Sc₃CoAl₃Ga₂ (P6̄2m, hexagonal) was studied in MACE-MPA-0 (machine-learned potential) (remark: without LO-TO splitting), where its top optical phonon equals 323 cm⁻¹.
Within PET-OMat-S (machine-learned potential), MgSbAs (Pna2₁, orthorhombic) is found to have a shear modulus (Hill average) of 15.33 GPa, a Young's modulus (Hill average) of 40.34 GPa, a highest zone-centre vibration of the computed cell of 284.6 cm⁻¹, an energy of mixing from MgSb2 and MgAs2 in the Pna21 structure of 6.626 meV/atom, a Poisson's ratio (Hill average) of 0.316 and a longitudinal speed of sound in a polycrystal of 3.840 km/s.
H-phase Ti₂AlC was studied in PBEsol+DMFT, where its largest lasting moment of a d shell in the paramagnet equals 0.056 μB, its largest instantaneous moment of a d shell equals 1.552 μB and its mass enhancement of the quasiparticles equals 1.103.
Within DFT-HSE06, LiAgO₂ (Pmna, orthorhombic) (on the lattice of PdAgO2) is found to have a computed band gap of 1.65 eV.
Within DFT-r2SCAN, Ge3Si2C (P3m1) (+0.5% biaxial strain in the (10-10) plane) is found to have a lattice constant c of 9.158 Å, a density of 4.324 g/cm³, a mean distance to the nearest neighbour of 2.164 Å, a shortest distance from Si to its first shell of neighbours of 1.894 Å, a longest distance from Si to its first shell of neighbours of 2.412 Å and a strain normal to the (10-10) plane of -0.287 %.
LaMn₂Ga₂ (I4/mmm, tetragonal) was studied in r2SCAN+rVV10 (remark: not the ground state), where its net moment equals 1.48 μB per atom.
NaMnCl3 (R-3) (+3% biaxial strain in the (11-20) plane, other dimensions held) was studied in DFT-PBEsol (remark: without LO-TO splitting), where its top optical phonon equals 226 cm⁻¹.
tetragonal YC₂ (I4/mmm, tetragonal) (-1% uniaxial strain along [110]) was studied in DFT-PBEsol, where its volume equals 13.4 Å³ per atom. As measured, unstrained YC2 (I4/mmm) has a volume of 13.95 Å³/atom (diffraction).
Within DFT-r2SCAN, TiAg₅ (P4/mmm, tetragonal) is found to have a volume of 17.1 Å³ per atom.
Mg₂Pb₂SnS₅ (R3m, rhombohedral) (at 2 GPa) was studied in r2SCANh, where its computed smallest direct gap equals 1.405 eV.
Within DFT-HSE06, ordered Ta₁.₅Nb₀.₅Mo (P4/mmm, tetragonal) is found to have a computed band gap of 0.00 eV.
Within DFT-r2SCAN, CsAuC2 (P42/mmc) (remark: doubtful: two programs disagree under PBEsol) is found to have a lowest optical phonon at the zone centre (negative if imaginary) of 18.43 cm⁻¹.
Within DFT-HSE06, Mn5Fe (P-62m) is found to have a volume of 10.0 Å³ per atom.
MoHgInF6 (P312) was studied in PET-OMat-S (machine-learned potential), where its lowest optical phonon at the zone centre (negative if imaginary) equals 13.57 cm⁻¹.
Within DFT-PBEsol, Na2BaSiTe4 (I-42m) (remark: doubtful: the cell is unstable against strain in DFT) is found to have an elastic constant C11 of 43.54 GPa, an elastic constant C12 of 15.48 GPa, an elastic constant C13 of 12.88 GPa, an elastic constant C33 of 33.50 GPa and an elastic constant C44 of 7.94 GPa.
bismuthinite (Bi2S3) (Pnma) (+1.2% shear strain between [010] and [100]) was studied in HSE06+D3, where its lowest optical phonon at the zone centre (negative if imaginary) equals 14.26 cm⁻¹.
Within DFT-r2SCAN, Zn8Sn3GeO16 (Cm) is found to have a volume of 11.4 Å³ per atom.
ordered AgBr₀.₂I₀.₈ (I4/mmm, tetragonal) (+2% biaxial strain in the (110) plane) was studied in GFN1-xTB (tight binding), where its computed band gap equals 1.55 eV.
Within DFT-HSE06, LiYRhBi (F-43m) is found to have a computed smallest direct gap of 0.516 eV.
ordered ScTe₀.₅Se₁.₅ (P1, triclinic) (-4.5% biaxial strain in the (010) plane) was studied in PET-OMat-S (machine-learned potential), where its energy relative to the unstrained cell equals 21.38 meV/atom and its mean in-plane stress, positive in tension equals -2.567 GPa.
ordered SbSeBr₀.₂₅Cl₀.₇₅ (P3m1, trigonal) (-2.4% uniaxial strain along [1-100]) was studied in rVV10, where its energy relative to the unstrained cell equals 2.466 meV/atom and its uniaxial stress, positive in tension equals -1.125 GPa.
Pt₄NiPd₃Si₄ (I4̄2m, tetragonal) was studied in DFT-PBEsol, where its volume equals 13.9 Å³ per atom.
Within DFT-HSE06, RbIn₂BiI₆ (R3, rhombohedral) is found to have an energy of formation of -0.80 eV per atom.
Within DFT-HSE06, ZrCu₂Ga (P4/mmm, tetragonal) is found to have a density of states within about 0.2 eV of the Fermi level of 0.652 states/eV per atom and a mean Fermi velocity of 4.442 10⁵ m/s.
Within DFT-PBEsol, wurtzite BeS (P6₃mc, hexagonal) (+1% biaxial strain in the (0001) plane) is found to have an energy relative to the unstrained cell of 1.939 meV/atom and a mean in-plane stress, positive in tension of 2.247 GPa.
Li₂CdSnSe₂Te₂ (C2, monoclinic) was studied in AM05, where its computed band gap equals 0.99 eV.
Within DFT-r2SCAN, Cu3AsSe4 (I-42m) (+0.8% uniaxial strain along [001]) is found to have a lattice constant a of 5.549 Å, a lattice constant c of 11.14 Å, a density of 5.628 g/cm³, a mean distance to the nearest neighbour of 2.394 Å, a shortest distance from Cu to its first shell of neighbours of 2.382 Å and a longest distance from Cu to its first shell of neighbours of 2.404 Å. When unstrained Cu3AsSe4 (I-42m) is measured, the density is 5.61 g/cm³. When unstrained Cu3AsSe4 (tetragonal, sphalerite-like, I-42m) is measured, a = 5.57, c = 10.957 Å.
Within DFT-PBEsol, Y₂O₂S (P6₃/mmc, hexagonal) (remark: without LO-TO splitting) is found to have a top optical phonon of 553 cm⁻¹.
Within SOGGA, Na₂CdSTe (P3m1, trigonal) is found to have a mean electron mass of 0.13 electron masses.
Within DFT-PBEsol, Cd5S4Se (I-4) is found to have an energy of formation of -0.63 eV per atom.
HfZrSi4C6 (Cm) was studied in DFT (LDA), where its hole mass (harmonic mean over directions) equals 0.879 m_e.
GaAl₂Bi₃ (Imm2, orthorhombic) was studied in PET-OMat-S (machine-learned potential), where its volume equals 33.7 Å³ per atom.